When Mg₆TiO₈ in Fm-3m is calculated with r²SCAN, the unit-cell edge length a is 8.427 Å, the crystal density is 3.570 g/cm^3 and the mean nearest-neighbor separation is 2.035 Å.
We ran r²SCAN+rVV10 on Mo2TiTe6 in R-3 and found that its unit-cell edge length a is 6.227 Å, its length of lattice vector c is 21.12 Å, its crystal density is 7.061 g/cm^3, its mean nearest-neighbor separation is 2.733 Å and its mean Mo–neighbor distance (6 nearest neighbors) is 2.745 Å.
We ran r²SCAN on Ti3ReNi2 in P4/mmm and found that its unit-cell edge length a is 3.096 Å, its length of lattice vector c is 8.741 Å, its crystal density is 8.865 g/cm^3, its mean nearest-neighbor separation is 2.612 Å and its mean Re–neighbor distance (8 nearest neighbors) is 2.643 Å.
When CdZnSe₂ in P-4m2 (biaxially strained by +1% in the (001) plane) is calculated with r²SCAN, the unit-cell edge length a is 4.189 Å, the length of lattice vector c is 5.887 Å, the crystal density is 5.396 g/cm^3, the mean nearest-neighbor separation is 2.522 Å, the minimum first-shell coordination distance d_min of Se is 2.481 Å and the longest Se–X distance (X = first-shell neighbor) is 2.645 Å.
We ran r²SCAN on IrPdO₄ in Cmmm and found that its unit-cell edge length a is 6.359 Å, its b-axis lattice constant is 6.375 Å, its length of lattice vector c is 3.185 Å, its crystal density is 9.327 g/cm^3, its mean nearest-neighbor separation is 1.949 Å and its mean Pd–neighbor distance (6 nearest neighbors) is 2.020 Å.
When FrKF2 in R-3m is calculated with r²SCAN, the unit-cell edge length a is 4.058 Å, the length of lattice vector c is 20.00 Å, the crystal density is 5.244 g/cm^3, the mean nearest-neighbor separation is 2.810 Å, the minimum first-shell coordination distance d_min of Fr is 3.025 Å and the longest Fr–X distance (X = first-shell neighbor) is 3.025 Å.
When V₅S₄ in I4/m is calculated with r²SCAN, the unit-cell edge length a is 8.930 Å, the length of lattice vector c is 3.168 Å, the crystal density is 5.034 g/cm^3 and the mean nearest-neighbor separation is 2.339 Å. Measurements on it find a = 8.988, c = 3.224 Å (diffraction).
We ran r²SCAN+D3(BJ) on ZrMoS₄ in R3m and found that its unit-cell edge length a is 3.362 Å, its length of lattice vector c is 36.58 Å, its crystal density is 4.387 g/cm^3 and its mean nearest-neighbor separation is 2.488 Å.
When AlB2 in P6/mmm is calculated with r²SCAN, the unit-cell edge length a is 2.995 Å, the length of lattice vector c is 3.263 Å, the crystal density is 3.183 g/cm^3 and the mean nearest-neighbor separation is 1.945 Å. In the lab, AlB2 (P6/mmm) shows a = 3.01, c = 3.26 Å (AlB2 type) and a density of 3.2 g/cm³.
When SrAl₂PtPb in I4mm is calculated with r²SCAN (remark: doubtful: two programs disagree under PBEsol), the unit-cell edge length a is 4.421 Å and the length of lattice vector c is 11.74 Å.
We ran r²SCAN on WInO₄ in Cmmm (biaxially strained by +1% in the (001) plane) and found that its unit-cell edge length a is 6.837 Å, its b-axis lattice constant is 7.067 Å, its length of lattice vector c is 3.021 Å, its crystal density is 8.253 g/cm^3, its mean nearest-neighbor separation is 1.984 Å and its minimum first-shell coordination distance d_min of In is 2.142 Å.
When SnSi₃ in Cmcm is calculated with r²SCAN, the unit-cell edge length a is 8.153 Å, the b-axis lattice constant is 11.52 Å, the length of lattice vector c is 3.987 Å, the crystal density is 3.600 g/cm^3, the mean nearest-neighbor separation is 2.440 Å and the minimum first-shell coordination distance d_min of Sn is 2.521 Å.